Computed values

Calculations on C4Hf2NbW (P6_3/mmc) with DFT-r2SCAN yield an average volume per atom of 11 A^3/atom. Calculations on Cs3CuLi2S2Se (Pmma) with rev-vdW-DF2 yield an average volume per atom of 29 A^3/atom. Calculations on BaKMoO6Sc (P6_3mc) with DFT-r2SCAN yield an average volume per atom of 14 A^3/atom. Calculations on CdTe (P6422) with r²SCAN+rVV10 yield an average volume per atom of 31 A^3/atom. In experiments on CdTe (F-43m), the volume is 34.01 Å³/atom (diffraction). With DFT-r2SCAN, we obtain for Gd2O6Ru (P2_12_12_1) an average volume per atom of 13 A^3/atom. With DFT-r2SCAN, we obtain for β-GaNaO2 an average volume per atom of 13 A^3/atom. As measured, it has a volume of 13.12 Å³/atom (diffraction). With DFT-r2SCAN, we obtain for CaLaAl2Si2 (P-6m2) an average volume per atom of 23 A^3/atom. With OFR2, we obtain for Hf2Lu5MgN8 (C2/m) an average volume per atom of 12 A^3/atom. Calculations on BeO3Sr2 (C2/c) with DFT-r2SCAN yield an average volume per atom of 15 A^3/atom. With r²SCAN+rVV10, we obtain for ordered W0.5Mo0.5N2H2 (P-6m2) an average volume per atom of 8 A^3/atom. Calculations on AlGaSe3 (Cmc2_1) with r²SCAN+rVV10 yield an average volume per atom of 23 A^3/atom. With DFT-r2SCAN, we obtain for Al4Cd3Se15Zn7 (Cm) an average volume per atom of 25 A^3/atom. Calculations on BaBi4O18Rb6Zr4 (P2/m) with DFT-r2SCAN yield an average volume per atom of 19 A^3/atom. Calculations on AsB2P (Pmc2_1) with r²SCAN+rVV10 yield an average volume per atom of 13 A^3/atom. Calculations on V2O5 (C2/m) with r²SCAN+rVV10 yield an average volume per atom of 12 A^3/atom. In experiments on V2O5 (Pmmn), the volume is 12.91 Å³/atom (diffraction). Calculations on Au12C21Si2Ti28 (P-1) with DFT-r2SCAN yield an average volume per atom of 13 A^3/atom.